Compound & Symmetry & Case & Method & Result & measured \\
\hline
Y2MnRe3Al4C2 & Fmmm & - & MACE-MPA-0 (machine-learned potential) & G$_{VRH}$ 72.25 GPa; Young's modulus (Voigt–Reuss–Hill average) 189.9 GPa; isotropic Poisson ratio (VRH) 0.314; polycrystalline longitudinal elastic wave velocity v$_l$ 5.675 km/s; aggregate shear-wave velocity V$_S$ 2.952 km/s; elastic-constant Debye temperature T$_D$ 395.2 K & - \\
RbTlPb2Cl6 & R3 & - & r²SCAN & frequency of the lowest Γ-point optical mode (negative values denote imaginary frequencies) 38.35 cm-1 & - \\
Ba-Pd-Sn compound BaPd$_2$Sn$_2$ & C2/m & +0.8% uniaxial strain along [100] & r²SCAN & unit-cell parameter a 11.69 Å; unit cell dimension b 4.734 Å; unit cell dimension c 4.930 Å; density ρ 7.675 g cm⁻³; ⟨d$_{NN}$⟩ 2.815 Å; shortest Pd–neighbor distance in the first coordination shell 2.678 Å & - \\
C2HgN2 & I-42d & at 1 GPa & optPBE-vdW & atomic volume 19.7 Å3/atom & C2HgN2 (I-42d) at ambient pressure: volume 20.64 Å³/atom (diffraction) \\